Y2PtTe [R3m], (11-20) surface, 8.3 Å film / HSE06 hybrid DFT (remark: doubtful: it includes the strain energy of another functional's geometry) / surface energy: 0.98 J/m2
Ag4CuAl3 [P2/m], (110) surface, 9.8 Å film / HSE06 hybrid DFT / density of states within about 0.2 eV of the Fermi level: 0.241 states/eV per atom
LiYCu2P2, (10-10) film, about 14 Å thick, with Au for the outermost Cu / r2SCAN meta-GGA / work function: 4.29 eV
InGaZnO4 [R3m], Pb substituting for In, 1 in 4 / HSE06 hybrid DFT (remark: doubtful: differences from other cells or methods may come from unequal k-meshes, smearings or other settings) / calculated widest gap near the Fermi level: 1.374 eV [experiment: undoped InGaZnO4 (R-3m): band gap 3.27 eV (powder, optical gap)]